Simulation summary

When phosphorus incorporated on the sulfur sublattice (site 1 of 3) in Cd₂Hg₂S₃Se (Pm) (sublattice concentration 1/12) is calculated with HSE06, the calculated largest Eg near the Fermi energy is 0.854 eV and the calculated electronic gap between occupied and empty levels is 0.000 eV.

We ran HSEsol on P substituting for Si (site 4 of 5) in Si5C7 (Pmm2) (1 in 20) and found that its density of states N(E) averaged over approximately EF ± 0.4 eV is 0.092 states/eV per atom.

When AuAg₄ (R-3m) is calculated with PET-OMAD-S (machine-learned potential), the C44 is 34.44 GPa, the Poisson's ratio (Voigt–Reuss–Hill average) is 0.357, the polycrystalline longitudinal sound velocity is 3.741 km s⁻¹, the transverse elastic wave velocity in the polycrystal is 1.765 km s⁻¹ and the ΘD (elastic) is 231.6 K.

We ran PBEsol on a neutral indium-on-palladium antisite in Sc₄Pd₂CuIn (R-3m) (32-atom supercell, referenced to the pure elements) and found that its formation energy is 0.9 eV.

When neutral interstitial carbon in Po (polonium) (R-3m) (32 atoms/cell) is calculated with PBEsol, the largest displacement magnitude among host-lattice atoms is 0.022 Å.

We ran PBEsol on Fe substituting for Zr in ZrSiO4 (I41/amd) (1 in 6) (remark: doubtful: the moment doesn't fit the electron count, so bands are partly filled on this k-mesh) and found that its net μ_spin per cell is 4.263 Bohr magnetons and its maximum local spin moment is 3.733 Bohr magnetons.

When a neutral native copper interstitial in Sr₂Au₃CuGa₄ (C222) (30-atom supercell, referenced to the pure elements) is calculated with PBEsol, the formation energy is 0.9 eV.

When the (110) surface of Sc₃Ru₂Cu (P4/mmm) (6.8 Å thick) is calculated with HSE06, the vacuum work function is 4.0 eV.

When Hf₈FeCoZn₂ (I4/mmm) is calculated with GAM, the formation energy from the elements is -0.1 eV per atom.

We ran LDA on the neutral aluminum vacancy (site 2 of 3) in GaAl₃N₄ (P-1) (32 atoms/cell) (remark: doubtful: the moment doesn't fit the electron count, so bands are partly filled on this k-mesh) and found that its calculated largest Eg near the Fermi energy is 2.720 eV and its calculated electronic gap between occupied and empty levels is 0.000 eV. When Al0.75Ga0.25N (alloy, wurtzite, P63mc) is measured, the band gap is 5.25 eV (film, 300 K, deep-UV photoluminescence).

We ran r2SCAN+D3(BJ) on Ti4Nb3 (I4/mmm) and found that its calculated band gap is 0.0 eV.

When SrAu₂Cu (R-3m) is calculated with SevenNet-l3i5 (machine-learned potential), the C44 is 18.04 GPa, the Poisson's ratio (Voigt–Reuss–Hill average) is 0.347, the polycrystalline longitudinal sound velocity is 3.032 km s⁻¹, the transverse elastic wave velocity in the polycrystal is 1.467 km s⁻¹ and the ΘD (elastic) is 171.9 K.

We ran AM05 on a neutral aluminum-on-copper antisite (6-fold site) in LuCuAl (P31m) (27-atom supercell, referenced to the pure elements) (remark: doubtful: it includes the strain energy of another functional's geometry) and found that its formation energy is 0.4 eV.

We ran LDA on A15 Ta₃Pt and found that its V/N is 17 Å^3/atom.

When neutral interstitial xenon in Zr₂S₃ (P-31c) (40 atoms/cell) is calculated with revTPSS, the density of states N(E) averaged over approximately EF ± 0.4 eV is 0.507 states/eV per atom.

We ran r2SCAN on Y₅Sc₃As₄P₄ (C2/m) and found that its average distance d_avg from As to the 6 nearest atoms is 2.816 Å and its average distance d_avg from P to the 6 nearest atoms is 2.815 Å.

When the (100) surface of Sn₂Si₅ (C2/m) (H-terminated 16.4 Å slab) is calculated with LDA, the ionisation energy is 4.5 eV.

When a neutral Cd interstitial in CdSn2S3 (Imm2) (30-atom cell, from the pure elements) is calculated with rVV10, the formation energy is 1.6 eV.

When CdC₄N₂H₄Cl₂ (C2/m) is calculated with HSE06, the calculated largest Eg near the Fermi energy is 4.010 eV and the calculated electronic gap between occupied and empty levels is 4.010 eV.

We ran r2SCAN+D3(BJ)-ATM on tin incorporated on the arsenic sublattice (site 1 of 2) in Ga₄As₃Sb (Pmm2) (sublattice concentration 1/12) (remark: doubtful) and found that its substitution energy E_sub is 1.4 eV.

When the (10-10) surface of La₆RuSn₂ (P-62m) (21.8 Å thick) is calculated with HSE06, the density of states N(E) averaged over approximately EF ± 0.2 eV is 0.800 states/eV per atom.

We ran PBEsol on a neutral aluminum-on-magnesium antisite in Mg₃Y₃PtCuAl (P3) (27-atom supercell, referenced to the pure elements) and found that its formation energy is -0.7 eV.

We ran r2SCAN on RuCo₂Ag (P3m1) and found that its formation energy from the elements is 0.3 eV per atom.

When Y2Ni2O5 (P42/m) is calculated with PBEsol, the bulk modulus B is 173 GPa.

We ran mBEEF on neutral interstitial hydrogen in TiTaRuAl₅ (P4/mmm) (32-atom supercell, referenced to the pure elements) (remark: doubtful: it includes the strain energy of another functional's geometry) and found that its formation energy is 0.3 eV.

We ran DD-r2SCANH on chromium incorporated on the zinc sublattice in LiNbO3-type zinc metatitanate (sublattice concentration 1/8) and found that its calculated largest Eg near the Fermi energy is 3.698 eV, its calculated electronic gap between occupied and empty levels is 0.000 eV, its net μ_spin per cell is 4 Bohr magnetons and its maximum local spin moment is 2.704 Bohr magnetons. As measured, undoped ZnTiO3 (R-3) has a band gap of 3.1 eV.

We ran BLYP on the (111) surface of CdO (Pm-3n) (3.6 Å film) and found that its E_vac − E_CBM is 3.9 eV.

When La₆AgGa (I4/mmm) is calculated with LDA (remark: doubtful: it includes the strain energy of another functional's geometry), the formation energy from the elements is -0.2 eV per atom.

We ran r2SCAN+D3(BJ) on the (010) surface of AgCu₅ (Amm2) (3.9 Å thick) and found that its vacuum work function is 4.4 eV.

When a freestanding sheet of TiZrTaSe₆ (R3) (2 ML) is calculated with r2SCAN+D3(BJ), the density of states N(E) averaged over approximately EF ± 0.2 eV is 0.436 states/eV per atom.

When Mo₂CoNi₄Cu (P4/mmm) is calculated with PBEsol+DMFT, the largest screened d-shell local moment in the paramagnetic phase is 0.856 Bohr magnetons, the instantaneous d-shell moment (maximum over sites) is 1.968 Bohr magnetons and the m*/m_band is 1.507.

We ran PBEsol on tellurium incorporated on the silicon sublattice (site 4 of 5) in SiC (silicon carbide) (P3m1) (sublattice concentration 1/20) and found that its calculated largest Eg near the Fermi energy is 1.264 eV and its calculated electronic gap between occupied and empty levels is 0.000 eV. Experiment gives undoped SiC (6H, P63mc) a band gap of 2.9 eV (300 K, indirect).